DFT results

Compound; Space group; System; Theory; Remark; Result; lab value
MnMgSi2O6; C2, #5; -; r2SCAN+U; -; total magnetic moment per atom 0.00 μ_B/atom; -
FeNa2O3; C2/m, #12; double counting: following, kelvin: 600; PBEsol+DMFT at 600 K; -; relative spectral weight of the magnetic ions at the poorer edge of that gap 41 %; -
Tl3ScF6; C2/c; -; DFT (r2SCAN); -; cell volume per atom 18.8 Å3/atom; -
MnCoAc2O6; C2/m, #12; element: Co; PBEsol+U+V (U and V by linear response); -; highest PBEsol+U+V on-site magnetic moment 2.95 μB; -
K2MnCl5; P4/mmm; transition: Néel; r2SCAN linear response; -; "Weiss temperature from linear-response exchange parameters -262 K; width of the magnon spectrum calculated by linear response 38 meV; linear-response magnon speed 27.9 km s⁻¹"; -
FeSr3O5; P-1, #2; -; r2SCAN+U; -; cell volume per atom 14.9 Å3/atom; -
InCsBr2; Pmc21, #26; -; r2SCAN+rVV10; -; cell volume per atom 35.7 Å3/atom; -
PbPdGd; P-62m, #189; -; DFT (PBE); -; total magnetic moment per atom 0.00 μ_B/atom; -
TiKIO6; P312, #149; -; DFT (PBE); -; formation enthalpy -1.50 eV per atom; -
Ti2FeO6; P-421m, #113; -; r2SCAN+U; the magnetic order is undecided; "highest magnetic moment on any atom 3.39 μB; spontaneous magnetization 0.50 T; lowest energy among non-FM spin configurations, referenced to FM 0.0 meV per magnetic atom"; -
NiMgP; P213, #198; -; DFT (r2SCAN); -; formation enthalpy -0.53 eV per atom; -
ZrSeS; P3m1, #156; -; hybrid DFT (HSE06); -; theoretical electronic band gap 1.32 eV; ZrSeS (P-3m1): band gap = 1.46 eV (single crystal, n-type, approximate)
Ti6InPb; R-3m; -; DFT (r2SCAN); -; "highest magnetic moment on any atom 1.40 μB; spontaneous magnetization 0.35 T; modulus of the electron spin polarization P(E_F) 25 %; lowest energy among non-FM spin configurations, referenced to FM 37.8 meV per magnetic atom"; -
SiBO3Cl; P-1, #2; -; r2SCAN+rVV10; -; "frequency of the softest optical mode at the Brillouin-zone center 35 1/cm; maximum zone-center phonon frequency with LO-TO splitting 1460 1/cm"; -
MnLiK2F6; C2/m, #12; -; r2SCAN+U; -; theoretical minimum direct band gap 1.43 eV; -
MoO3 (molybdenum(VI) oxide); P63/m, #176; -; r2SCAN+rVV10; -; bulk modulus B 44 GPa; -
Sr2NiFeN2; P42/mnm; -; DFT (r2SCAN); -; formation enthalpy -0.60 eV per atom; -
Ru2MgSi; Fm-3m, #225; -; DFT (r2SCAN); -; "shear modulus G 92 GPa; Young modulus 241 GPa"; -
Fe4ZnBa4O11; I-4, #82; -; r2SCAN+U; -; crystallographic density D_x 5.29 g cm⁻³; -
CuP2O6 (copper(II) metaphosphate); Pbam, #55; -; DFT (r2SCAN); -; cell volume per atom 14.1 Å3/atom; CuP2O6 (C2/c): volume = 11.86 Å³/atom (diffraction)
GaIn2F5; P4/mmm, #123; -; DD-r2SCANH with spin-orbit coupling; -; minimum direct energy gap less the fundamental gap with the dielectric-dependent hybrid DD-r²SCANH 0.35 eV; -
EuYAl2O6; Pmn21; -; DFT (r2SCAN); -; "shear modulus G 125 GPa; Young modulus 311 GPa"; -
Ir6Zr2B; Fm-3m, #225; -; DFT (PBE); -; total magnetic moment per atom 0.00 μ_B/atom; -
KLiZnO2; C2/m; -; DFT (r2SCAN); -; total magnetic moment per atom 0.00 μ_B/atom; -